Computed values

With PET-OMat-S (machine-learned potential), we obtain for cadmium germanium phosphide (space group R3m) (+3% biaxial strain in the (0001) plane) a volume of 24.9 Å³/atom. When unstrained CdGeP2 (I-42d) is measured, the volume is 22.15 Å³/atom (diffraction).

With vdW-DF-cx, we obtain for MnTiO2Br2 (space group Pmm2) a net moment of 0.00 μB/atom.

With DFT-PBE, we obtain for D022 NbAl3 (space group I4/mmm) (+1.5% shear strain between [110] and [001]) a density of states within about 0.2 eV of the Fermi level of 0.135 states/eV per atom, an energy relative to the unstrained cell of 1.154 meV/atom and a shear stress of 1.540 GPa.

Calculations on ordered In₀.₅Ga₀.₅AlO₃ (space group R3) (+1.6% biaxial strain in the (0001) plane) with MACE-MPA-0+D3(BJ) (machine-learned potential) yield an energy relative to the unstrained cell of 7.020 meV/atom and a mean in-plane stress, positive in tension of 7.033 GPa.

Calculations on MnCrP₂S₆ (space group C2) with rev-vdW-DF2 (remark: doubtful: the average over energy may be far from the value at the Fermi level itself, and can even change the other way) yield a density of states within about 0.2 eV of the Fermi level of 0.221 states/eV per atom and a spin polarisation near the Fermi level of -91.96 %.

Calculations on Sn₃VS₄Se₄ (space group P-3m1) (-3% uniaxial strain along [1-100]) with PBE+D3(BJ) yield a volume of 22.2 Å³/atom.

Calculations on TiWN (space group Cm) with DFT (r2SCAN) yield an energy of formation of -0.95 eV/atom.

Calculations on MnVTa₂ (space group P2/m) (+2% biaxial strain in the (001) plane) with DFT-PBE yield a volume of 15.6 Å³/atom.

With DFT (r2SCAN), we obtain for Hf₃PbBa₂O₉ (space group P4/mmm) (at 5 GPa) a lattice constant a of 4.113 Å, a lattice constant c of 12.33 Å, a density of 9.243 g/cm³ and a mean distance to the nearest neighbour of 2.222 Å.

With DFT (LDA), we obtain for Sn₂Ni₂Cu₃Ag (space group Amm2) (at 12 GPa) a density of states within about 0.2 eV of the Fermi level of 0.390 states/eV per atom.

Calculations on LaMn2Ge2C (space group P4/mmm) with MACE-MPA-0 (machine-learned potential) yield a shear modulus (Hill average) of 56.61 GPa, a Young's modulus (Hill average) of 143.1 GPa, an elastic constant C11 of 225.6 GPa, an elastic constant C12 of 77.41 GPa, an elastic constant C13 of 66.16 GPa and an elastic constant C33 of 106.4 GPa.

With DFT-PBEsol, we obtain for Pb₈Sb₄OH₂ (space group I4/mmm) a volume of 25.7 Å³/atom.

With DFT-PBEsol, we obtain for RuMnO4 (space group Cmmm) (remark: doubtful) a volume of 9.7 Å³/atom.

With MACE-MPA-0 (machine-learned potential), we obtain for WZr₂C₃ (space group I4/mmm) (remark: without LO-TO splitting) a top optical phonon of 647 cm-1.

Calculations on Ti₂SnSrO₆ (space group P4/mmm) with DFT-PBEsol yield a calculated band gap of 1.48 eV.

With hybrid DFT (HSE06), we obtain for ScInO₃ (space group P6₃/mmc) (on the lattice of InGaO3) a calculated band gap of 4.63 eV.

Calculations on GaGe2SbTe5 (space group P3m1) (-0.75% biaxial strain in the (0001) plane) with PBE+rVV10L yield a calculated band gap of 0.00 eV.

Calculations on cubic perovskite lanthanum titanium trioxide (at 4 GPa) with SevenNet-l3i5 (machine-learned potential) yield a volume of 12.1 Å³/atom. In the lab, LaTiO3 (Pm-3m) at ambient pressure shows a volume of 12.05 Å³/atom (diffraction).

With revPBE+D3(BJ), we obtain for Sn₂CuAu (space group P-3m1) (-1.5% biaxial strain in the (10-10) plane) a density of states within about 0.2 eV of the Fermi level of 0.314 states/eV per atom, a mean Fermi velocity of 11.43 10⁵ m/s, an energy relative to the unstrained cell of 3.083 meV/atom and a mean in-plane stress, positive in tension of -1.752 GPa.

Calculations on AlZr₃Ta₂ (space group R32) with DFT-PBEsol yield a volume of 19.5 Å³/atom.

Calculations on Zr₃Si₃N₈ (space group Pm) with DFT-PBE (remark: doubtful) yield a mean electron mass of 1.33 m_e.

With LAK, we obtain for PdZrTe₂S₂ (space group P2/m) (on the lattice of PtPdTe2S2) a density of states within about 0.2 eV of the Fermi level of 0.190 states/eV per atom.

Calculations on OsNa₂Se₄ (space group P-62m) with r2SCAN+rVV10 (remark: doubtful: it includes the strain energy of another functional's geometry) yield an energy of formation of -0.43 eV/atom.

Calculations on MnP-type WP (space group Pnma) (-1% uniaxial strain along [100]) with DFT-PBE yield a longest distance from W to its first shell of neighbours of 2.560 Å and a mean transverse strain of 0.287 %.

Calculations on Sn2STe (space group P4/mmm) (at 1 GPa) with DFT-PBE yield a lattice constant a of 4.319 Å, a lattice constant c of 6.147 Å, a density of 5.750 g/cm³, a mean distance to the nearest neighbour of 3.054 Å, a shortest distance from S to its first shell of neighbours of 3.054 Å and a longest distance from S to its first shell of neighbours of 3.074 Å.

With DFT-PBEsol, we obtain for Zn3GaAlO6 (space group R3m) (+3% uniaxial strain along [0001]) a lattice constant a of 3.132 Å, a lattice constant c of 42.81 Å, a density of 5.324 g/cm³, a mean distance to the nearest neighbour of 1.949 Å, a shortest distance from O to its first shell of neighbours of 1.809 Å and a longest distance from O to its first shell of neighbours of 2.073 Å.

Calculations on Mg2Pd (space group P6222) (on the lattice of Mg2Cu) with DFT-PBEsol yield a density of states within about 0.4 eV of the Fermi level of 0.371 states/eV per atom.

Calculations on BiOBr (space group Pnma) (+0.75% biaxial strain in the (001) plane) with HSEsol yield a calculated band gap of 3.58 eV. In the lab, unstrained BiOBr (matlockite (PbFCl type), P4/nmm) shows a band gap of 2.8 eV (approximate).

Calculations on CoLu₄Li (space group F-43m) with DFT-PBE yield a net moment of 0.00 μB/atom.

With DFT-PBEsol, we obtain for ordered TiNiGe₀.₅Si₁.₅ (space group Pm) (on the lattice of Hf2Ni2GeSi3) a density of states within about 0.2 eV of the Fermi level of 0.650 states/eV per atom.

With DFT-PBE, we obtain for Pt2GeSi (space group Pmn21) (+2% biaxial strain in the (010) plane) a density of states at the Fermi level of 0.247 states/eV per atom.

Calculations on NiAl5 (space group R-3c) with DFT-PBEsol yield a density of states within about 0.4 eV of the Fermi level of 0.447 states/eV per atom.